| compound | space group | case | method | remark | result | experiment |
|---|---|---|---|---|---|---|
| ScSiSe3 | R-3 | +4.5% biaxial strain in the (0001) plane, other dimensions held | HSE06+D3 | - | mean NN distance 2.392 Å; minimum distance from Se to its nearest neighbors 2.310 Å; longest Se bond length in the first coordination shell 2.310 Å | - |
| Ga4Mn | Im-3m, no. 229 | shear strain of +4.5% between the [110] and [001] directions | v2-sregTM | not the ground state | total magnetic moment per atom 0.2 μB/atom | - |
| WNb2TiSe8 | Pmm2, no. 25 | - | r2SCAN+D3(BJ) | - | average volume per atom 22 A^3/atom | - |
| C18H4F4N4Se4 | P-1 | - | r2SCAN+D4 | - | calculated VBM–CBM gap 1.4 eV | - |
| Bi2SnSe2Te2 | Imm2, no. 44 | - | GAM | doubtful: it includes the strain energy of another functional's geometry | formation enthalpy -0.1 eV atom⁻¹ | - |
| Al5Ga3Sb7As | R3m, no. 160 | - | PET-MAD-S 1.6+D3(BJ) (machine-learned potential) | - | formation enthalpy -0.2 eV atom⁻¹ | - |
| CuTi3 | Pm-3m, no. 221 | - | PET-OMat-S (machine-learned potential) | - | average volume per atom 16 A^3/atom | CuTi3 (P4/mmm): volume = 15.53 Å³/atom (diffraction) |
| Mo4Ru5Al | P4/mmm | - | PBEsol | - | formation enthalpy -0.1 eV atom⁻¹ | - |
| LiHg9 | Pmmm, no. 47 | in the Ag9Li lattice | HISS | - | calculated VBM–CBM gap 0.0 eV | - |
| PbGeSeO6 | P312 | +0.75% uniaxial strain along [0001] | LDA | - | strain energy 0.177 meV atom⁻¹; uniaxial stress (tension positive) 0.913 GPa | - |
| AgCuTiF8 | P3m1, no. 156 | - | LDA | - | total magnetic moment per atom 0.0 μB/atom | - |
| Ta5Zr3N6 | C2/m, no. 12 | - | HSE12+SOC | - | average volume per atom 12 A^3/atom | - |
| Si6H22N2O6P2 | P21/c | - | MACE-MPA-0+D3(BJ) (machine-learned potential) | doubtful: it relaxed to a cell whose proportions differ from the given one's by over 8% | bulk modulus B 13 GPa | - |
| gamma-yttrium pyrosilicate | P21/c, no. 14 | - | HSE06 | - | calculated minimum direct band gap 6.807 eV | - |
| C4H6N2Te2Pb | Pmmn | at 1 GPa | HSE06+D3 | - | calculated minimum direct band gap 2.414 eV | - |
| Zr8Sc | P6/mmm, no. 191 | - | PBEsol | without LO-TO splitting | ω_max(Γ) 190 cm^-1 | - |